Calculated properties

Q: What does optB88-vdW give for Au2Si (space group P63/mmc, #194) (remark: doubtful: it includes the strain energy of another functional's geometry)?
A: The ΔE_f is 0.3 eV atom⁻¹.

Task: estimate the HSE06 result for 1T-CrSe2.
Answer: maximum site-projected spin moment 2.932 μ_B

Task: estimate the PET-OMat-S (machine-learned potential) result for Mo3ZnN (space group Pm-3m, #221).
Answer: longitudinal wave velocity of the polycrystalline aggregate 6.533 km s⁻¹, aggregate shear-wave velocity V_S 3.453 km s⁻¹ and Debye characteristic temperature from elastic data 479.8 K

Q: What does HSE06@PBE give for Ga3P2As (space group P3m1, #156) (under 8 GPa)?
A: The computed minimum direct band gap is 2.431 eV.

Task: estimate the BLYP result for PbSnO3 (space group Pm-3m, #221) (with the lattice vectors of PbTiO3) (remark: without LO-TO splitting).
Answer: top zone-centre optical mode 801 1/cm

Task: estimate the PBEsol result for tetragonal BaTiO3 (space group P4mm, #99) (uniaxial strain ∥ [110]: -2.4%).
Answer: cell parameter a 3.923 Å, lattice constant c 4.139 Å, density 6.079 g/cm3, mean NN distance 2.068 Å, smallest first-neighbour distance of barium 2.743 Å and distance from barium to the furthest atom in its first coordination sphere 2.925 Å
Measurements on unstrained BaTiO3 (perovskite, P4mm) find a density of 6.02 g/cm³. Measurements on unstrained BaTiO3 (tetragonal, P4mm) find a = 3.98, c = 4.03 Å.

Task: estimate the HSE03 result for ordered CuIn0.5Ga0.5O2 (space group P-3m1, #164) (+1.6% biaxial strain parallel to (10-10)).
Answer: computed minimum direct band gap 2.362 eV

Task: estimate the SevenNet-l3i5 (machine-learned potential) result for Cd4TeO7 (space group F-43m, #216).
Answer: B_0 98 GPa

Q: What does PBE give for Fe2RhNi (space group P4/mmm) (-0.75% uniaxial strain along [001])?
A: The density of states within about 0.2 eV of the Fermi energy is 1.011 states/eV per atom, the spin polarization near the Fermi level is -73.33 %, the maximum site-projected spin moment is 3.163 μ_B, the strain energy is 0.436 meV/atom and the uniaxial normal stress (compression negative) is -1.499 GPa.

Q: What does PET-OMat-S (machine-learned potential) give for ordered Sc0.75In0.25N (space group C2/m, #12) (C2/m chemical order, 46% hetero-pairs)?
A: The ΔE_f is -1.4 eV atom⁻¹.

Task: estimate the MACE-MPA-0 (machine-learned potential) result for Li4Fe4As3Bi (space group P4mm, #99) (uniaxial strain ∥ [001]: -2.4%).
Answer: volume per atom 15 Å³ per atom

Task: estimate the SevenNet-l3i5 (machine-learned potential) result for LaHfNO2 (space group I212121, #24).
Answer: ΔE_f -2.9 eV atom⁻¹

Task: estimate the LDA result for a two-dimensional crystal of GaSe (uniaxial strain ε_xx = +0.5%, x ∥ shortest lattice vector).
Answer: valence band maximum below the vacuum level 5.9 eV

Task: estimate the r2SCAN result for ordered IrNiGe0.75Si1.25 (space group Pm, #6).
Answer: ΔE_f -0.5 eV atom⁻¹

Q: What does LDA give for ordered InTe0.5S0.5 (space group P21/m, #11) (remark: doubtful: the gap is so narrow that the bands may be inverted)?
A: The CBM effective mass is 0.24 m0.

Task: estimate the PBEsol result for CsCl-type CoSi (space group Pm-3m) (+3.6% biaxial strain in the (111) plane) (remark: without LO-TO splitting).
Answer: top zone-centre optical mode 350 1/cm
In experiments on unstrained CoSi (P213), the highest zone-centre phonon is 420 cm⁻¹ (single crystal, infrared reflectivity).

Q: What does PBEsol give for WRuN (space group P4/nmm) (-1.2% uniaxial strain along [100])?
A: The volume per atom is 11 Å³ per atom.

Task: estimate the r2SCAN result for Ti4Pt3NiSi8 (space group Pm, #6) (uniaxial strain ∥ [001]: +2%).
Answer: computed band gap E_g 0.0 eV

Task: estimate the PBE result for In2CoNiBi2 (space group R3m, #160) (+2.25% axial strain along [0001] at fixed cross-section).
Answer: density of states within about 0.2 eV of the Fermi energy 0.806 states/eV per atom

Q: What does B3LYP give for GaAlPSb (space group R3m) (+1% biaxial strain in the (0001) plane)?
A: The computed band gap E_g is 1.3 eV.

Task: estimate the MACE-MPA-0 (machine-learned potential) result for FeNiB2 (space group Pmc21, #26).
Answer: ΔE relative to the Pmn21 configuration 19.91 meV/atom

Q: What does rev-vdW-DF2 give for Sn2GeSe6 (space group P-31m, #162) (-1.2% biaxial strain parallel to (0001)) (remark: without LO-TO splitting)?
A: The top zone-centre optical mode is 255 1/cm.

Task: estimate the PBE+U result for LiNiMo2O8 (space group C2/c, #15).
Answer: volume per atom 11 Å³ per atom

Q: What does PBE give for MnGa4 (space group Im-3m, #229)?
A: The volume per atom is 18 Å³ per atom.